Simulation summary

compound	space group	case	theory	remark	result	experiment
indium aluminum nitride InAlN<sub>2</sub>	R3m	-	rSCAN	-	orientationally averaged effective hole mass (harmonic average) 0.421 m₀	-
magnesium cadmium telluride MgCd<sub>2</sub>Te<sub>3</sub>	P3m1	-	GGA-PBE	-	orientationally averaged effective hole mass (harmonic average) 0.230 m₀	-
magnesium cadmium selenide MgCdSe<sub>2</sub>	P3m1	-	GGA-PBEsol	-	orientationally averaged effective hole mass (harmonic average) 0.344 m₀; arithmetic mean of the Voigt and Reuss shear moduli 14.48 GPa; E<sub>Hill</sub> 39.59 GPa; C<sub>11</sub> 70.79 GPa; C<sub>12</sub> 42.84 GPa	-
magnesium zinc telluride MgZn<sub>2</sub>Te<sub>3</sub>	P3m1	in the unit cell of MgCd<sub>2</sub>Te<sub>3</sub>	LDA	-	orientationally averaged effective hole mass (harmonic average) 0.191 m₀	-
wurtzite CdSe	-	-	LDA	-	orientationally averaged effective hole mass (harmonic average) 0.141 m₀	hole mass = 0.6 m_e (density-of-states)
scandium aluminum nitride ScAl<sub>2</sub>N<sub>3</sub>	P3m1	under uniaxial strain of +1% in the [0001] direction	GGA-PBEsol	doubtful	orientationally averaged effective hole mass (harmonic average) 1.720 m₀	-
AlBP<sub>2</sub>	P3m1	+0.5% biaxial strain parallel to (11-20)	r²SCAN	-	orientationally averaged effective hole mass (harmonic average) 0.410 m₀	-
scandium gallium aluminum nitride ScGa<sub>2</sub>AlN<sub>4</sub>	Cmmm	-	LDA	doubtful: the gap is so narrow that the bands may be inverted	orientationally averaged effective hole mass (harmonic average) 0.421 m₀	-
sodium nitride NaN<sub>3</sub>	R-3m	P = 5 GPa	mBJ	-	orientationally averaged effective hole mass (harmonic average) 2.381 m₀	-
potassium scandium telluride KScTe<sub>2</sub>	R-3m	-	LAK	-	orientationally averaged effective hole mass (harmonic average) 0.341 m₀; arithmetic mean of the Voigt and Reuss shear moduli 21.74 GPa; E<sub>Hill</sub> 53.47 GPa; C<sub>11</sub> 65.34 GPa; C<sub>12</sub> 18.70 GPa	-
zinc-blende InP	F-43m	at 8 GPa	GGA-PBEsol	-	orientationally averaged effective hole mass (harmonic average) 0.168 m₀; arithmetic mean of the Voigt and Reuss shear moduli 30.28 GPa; E<sub>Hill</sub> 82.64 GPa; C<sub>11</sub> 126.0 GPa; C<sub>12</sub> 89.49 GPa	InP (F-43m) at ambient pressure: hole mass = 0.4 m_e (298 K), shear modulus = 34 GPa, Young's modulus = 86 GPa, C11 = 102.2 GPa (single crystal, 298 K); InP (cubic ZnS structure, F-43m) at ambient pressure: C12 = 57.6 GPa
intermetallic TiRuAl<sub>2</sub>	F-43m	-	GGA-PBEsol	-	orientationally averaged effective hole mass (harmonic average) 0.616 m₀; arithmetic mean of the Voigt and Reuss shear moduli 56.26 GPa; E<sub>Hill</sub> 152.2 GPa; isotropic Poisson ratio (VRH) 0.353	-
NaCl-type BaS	-	+1.5% biaxial strain parallel to (111)	r²SCAN	-	orientationally averaged effective hole mass (harmonic average) 0.648 m₀; strain energy 3.130 meV/atom; average of the two in-plane principal stresses (tension taken as positive) 1.069 GPa	-
hexagonal La2O3	P-3m1	-	LDA	doubtful	orientationally averaged effective hole mass (harmonic average) 1.605 m₀	-
BeSO<sub>4</sub>	I-4	+2.4% (001) biaxial strain, out-of-plane dimension fixed	GGA-PBEsol	doubtful	orientationally averaged effective hole mass (harmonic average) 6.143 m₀	-
GaAlP2	P-4m2	-	PW91	-	orientationally averaged effective hole mass (harmonic average) 0.270 m₀	-
O3-NaCoO2	R-3m	-	GGA-PBEsol	doubtful	orientationally averaged effective hole mass (harmonic average) 4.048 m₀	-
half-Heusler ScNiSb	F-43m	-0.5% biaxial strain parallel to (111)	AM05	-	orientationally averaged effective hole mass (harmonic average) 0.361 m₀	-
indium gallium phosphide InGa<sub>3</sub>P<sub>4</sub>	P-4m2	-	PBEsol+D3	-	orientationally averaged effective hole mass (harmonic average) 0.194 m₀	-
thallium chloride TlCl	Fm-3m	-	GGA-PBE	-	orientationally averaged effective hole mass (harmonic average) 0.448 m₀	TlCl (CsCl structure, Pm-3m): hole mass = 0.58 m_e (along parallel, polaron mass, X point)
hafnium tin oxide HfSnO<sub>4</sub>	I4<sub>1</sub>md	-	GGA-PBE	-	orientationally averaged effective hole mass (harmonic average) 1.815 m₀; energy of mixing ΔE<sub>mix</sub> (reference states: SnO<sub>2</sub> and HfO<sub>2</sub>, both in space group P42/mnm) 28.82 meV/atom	-
scandium aluminum nitride ScAlN<sub>2</sub>	R3m	under uniaxial strain of -0.8% in the [1-100] direction	LAK	doubtful	orientationally averaged effective hole mass (harmonic average) 2.283 m₀	-
α-GeTe	R3m	+1% biaxial strain parallel to (0001)	revPBE	-	orientationally averaged effective hole mass (harmonic average) 0.234 m₀	GeTe (R3m): hole mass = 0.3 m_e (2e+20 carriers per cm³, density-of-states)
wurtzite BeO	P63mc	-	GGA-PBEsol	-	orientationally averaged effective hole mass (harmonic average) 1.027 m₀; arithmetic mean of the Voigt and Reuss shear moduli 154.1 GPa; E<sub>Hill</sub> 373.8 GPa; C<sub>11</sub> 435.8 GPa; C<sub>12</sub> 125.5 GPa	shear modulus = 167 GPa (wurtzite), Young's modulus = 300 GPa (ceramic, sintered), C11 = 460.6 GPa (wurtzite, 298 K, ultrasonic), C12 = 126.5 GPa (bromellite, single crystal)
3C-SiC	F-43m	-0.5% biaxial strain parallel to (001)	GFN1-xTB (tight binding)	doubtful	orientationally averaged effective hole mass (harmonic average) 0.726 m₀	unstrained SiC (3C, F-43m): hole mass = 0.45 m_e
barium copper selenide BaCu<sub>2</sub>Se<sub>2</sub>	I4/mmm	-1.5% (001) biaxial strain, out-of-plane dimension fixed	GGA-PBE	doubtful	orientationally averaged effective hole mass (harmonic average) 0.273 m₀	-
wurtzite MgSe	P6<sub>3</sub>mc	-	GGA-PBE	-	orientationally averaged effective hole mass (harmonic average) 0.504 m₀	-
YPS<sub>4</sub>	I-4	-	r²SCAN	-	orientationally averaged effective hole mass (harmonic average) 0.591 m₀	-
cubic BP	-	-0.75% biaxial strain parallel to (110)	GGA-PBEsol	-	orientationally averaged effective hole mass (harmonic average) 0.279 m₀; arithmetic mean of the Voigt and Reuss shear moduli 166.2 GPa; E<sub>Hill</sub> 380.1 GPa; strain energy 1.837 meV/atom; average of the two in-plane principal stresses (tension taken as positive) -3.383 GPa	unstrained BP (F-43m): shear modulus = 136 GPa, Young's modulus = 362 GPa (polycrystal, nanoindentation)
magnesium zinc oxide Mg<sub>3</sub>ZnO<sub>4</sub>	Pm-3m	-2% biaxial strain parallel to (001)	GGA-PBEsol	doubtful	orientationally averaged effective hole mass (harmonic average) 0.868 m₀	-
cubic KTaO<sub>3</sub>	-	P = 20 GPa	LDA	doubtful	orientationally averaged effective hole mass (harmonic average) 1.315 m₀	-
AlB<sub>2</sub>N<sub>3</sub>	Cmc2<sub>1</sub>	-	r2SCAN+D3(BJ)	-	orientationally averaged effective hole mass (harmonic average) 0.672 m₀; energy of mixing ΔE<sub>mix</sub> (reference states: AlN and BN, both in space group P63mc) 159.6 meV/atom	-